DFT results

tetragonal ordered K0.5Na1.5O (P-4m2); GGA-PBEsol; cell volume per atom 16.0 Å^3/atom
3C-aluminum nitride, sheared by +1.2% between the [001] and [110] axes; HSE (remark: without LO-TO splitting); highest optical phonon frequency at Γ 669 1/cm [observed: AlN (F-43m): highest zone-centre phonon 646 cm⁻¹ (film, infrared spectroscopic ellipsometry)]
stannite-type copper zinc germanium selenide, -1.2% [100] uniaxial strain; LDA (remark: without LO-TO splitting); highest optical phonon frequency at Γ 267 1/cm
rhombohedral TlSnI3 (thallium tin triiodide) (R-3); LDA; cell volume per atom 41.8 Å^3/atom
cubic GaCu3 (Fm-3m); GGA-PBEsol; cell volume per atom 12.1 Å^3/atom
tetragonal SnNbHf (I4mm); GGA-PBEsol; ρ(300 K) 49.9 μΩ-cm
tetragonal ordered Na0.5Li1.5Te (P-4m2); LDA; incompressibility 28 GPa
monoclinic BaSnO3 (barium stannate) (C2/m); r²SCAN; calculated minimum direct energy gap 2.972 eV [observed: BaSnO3 (cubic perovskite, Pm-3m): smallest direct gap 3.57 eV (single crystal, 300 K, STEM-EELS)]